Calculated properties

Task: estimate the HSE06 hybrid DFT result for rhombohedral Be₂W₂BN₅ (space group R3m).
Answer: calculated Eg 2.20 eV

Q: What does HSE06 hybrid DFT give for tetragonal cesium barium phosphide CsBaP (space group P4/nmm)?
A: The calculated Eg is 1.62 eV.

Task: estimate the r2SCAN meta-GGA result for tetragonal Ni-Zn compound Ni₂Zn₃ (space group P4/m).
Answer: calculated Eg 0.00 eV

Q: What does HSE06 hybrid DFT give for tetragonal PbBrF (space group P4/nmm)?
A: The calculated Eg is 3.50 eV.

In experiments on Ta2O5 (phase not stated), the band gap is 4.2 eV (300 K).
Q: What does r²SCAN+rVV10 give for Ta2O5 (space group C2/m)?
A: The calculated Eg is 2.81 eV.

Q: What does r2SCAN meta-GGA give for jadeite (NaAlSi2O6) (space group C2/c)?
A: The calculated Eg is 6.35 eV.

Measurements on Ag3SbS3 (pyrargyrite, R3c) find an optical gap of 1.93 eV (single crystal, 300 K, synthetic crystal, absorption edge).
Task: estimate the DD-r²SCANH with spin-orbit coupling result for pyrostilpnite (Ag₃SbS₃).
Answer: calculated Eg 2.41 eV

Q: What does HSE06 hybrid DFT give for monoclinic InTeI (space group P2₁/c)?
A: The calculated Eg is 2.31 eV.

Task: estimate the HSE06 hybrid DFT result for tetragonal ThAgSbO (space group P4/nmm).
Answer: calculated Eg 0.18 eV

Q: What does HSE06 hybrid DFT give for Hf3PdPt2Sn3 (space group P3m1)?
A: The calculated Eg is 1.00 eV.

Experimentally, CdGa2O4 (Fd-3m) has a band gap of 3.5 eV (powder, diffuse reflectance).
Q: What does HSE06 hybrid DFT give for CdGa₂O₄ spinel?
A: The calculated Eg is 3.41 eV.

Task: estimate the HSE06 hybrid DFT result for Na3Sm2(BO3)3 (space group Cm) (remark: 4f levels left out).
Answer: calculated Eg 5.71 eV

Q: What does DD-r²SCANH with spin-orbit coupling give for rhombohedral scandium gallium oxide ScGa₃O₆ (space group R3)?
A: The calculated Eg is 6.29 eV.

Q: What does vdW-DF-cx give for CsGe2I5 (space group Cmm2)?
A: The calculated Eg is 0.95 eV.

Q: What does r2SCAN meta-GGA give for CsTlF4 (space group Amm2)?
A: The calculated Eg is 3.24 eV.

Task: estimate the HSE06 hybrid DFT result for rhombohedral NHF₆ (space group R3m).
Answer: calculated Eg 5.83 eV

Task: estimate the r2SCAN meta-GGA result for hexagonal indium hafnium sulfide InHfS₂ (space group P6₃/mmc).
Answer: calculated Eg 0.00 eV

Task: estimate the r²SCAN+rVV10 result for orthorhombic cesium bismuth antimonide Cs₂BiSb (space group P2₁2₁2₁).
Answer: calculated Eg 0.70 eV

Q: What does r2SCAN meta-GGA give for tetragonal Hf-Ir compound HfIr (space group P4/mmm)?
A: The calculated Eg is 0.00 eV.

Experimentally, SrTe (Fm-3m) has a smallest direct gap of 3.6 eV (optical spectroscopy).
Task: estimate the HSE06 hybrid DFT result for rock-salt SrTe.
Answer: calculated Eg 2.44 eV

Q: What does HSE06 with spin-orbit coupling give for defect chalcopyrite CdAl₂Te₄ (space group I4̄)?
A: The calculated Eg is 2.28 eV.

Q: What does DFT (PBEsol) give for monoclinic rubidium platinum boride RbPt₂B₂ (space group C2/m)?
A: The calculated Eg is 0.00 eV.

Task: estimate the HSE06 hybrid DFT result for tetragonal sodium aluminum tin sulfide NaAlSnS₄ (space group I4̄).
Answer: calculated Eg 3.91 eV

Task: estimate the vdW-DF-cx result for monoclinic strontium tin sulfide SrSnS₂ (space group Pm).
Answer: calculated Eg 0.22 eV

Task: estimate the r²SCAN+rVV10 result for rhombohedral Ca₂PBr (space group R3̄m).
Answer: calculated Eg 1.82 eV

Task: estimate the r²SCAN+rVV10 result for trigonal MgAl₂As₂Te₂ (space group P3̄m1).
Answer: calculated Eg 0.00 eV

Q: What does HSE06 hybrid DFT give for orthorhombic Nb₂O₃BrCl₃ (space group Pna2₁)?
A: The calculated Eg is 3.30 eV.

Q: What does HSE06 hybrid DFT give for rhombohedral Zn₂ScSbO₆ (space group R3)?
A: The calculated Eg is 4.57 eV.

Q: What does HSE06 hybrid DFT give for monoclinic gallium niobium bromide Ga₂Nb₃Br₉ (space group C2/m)?
A: The calculated Eg is 1.33 eV.

Task: estimate the DD-r²SCANH with spin-orbit coupling result for orthorhombic La₃SbO₇ (space group Cmcm).
Answer: calculated Eg 5.64 eV

Q: What does HSE06 hybrid DFT give for RbSbCl6 (space group R-3)?
A: The calculated Eg is 3.27 eV.

Task: estimate the HSE06 hybrid DFT result for monoclinic LiBeB₂N₃ (space group Cm).
Answer: calculated Eg 3.98 eV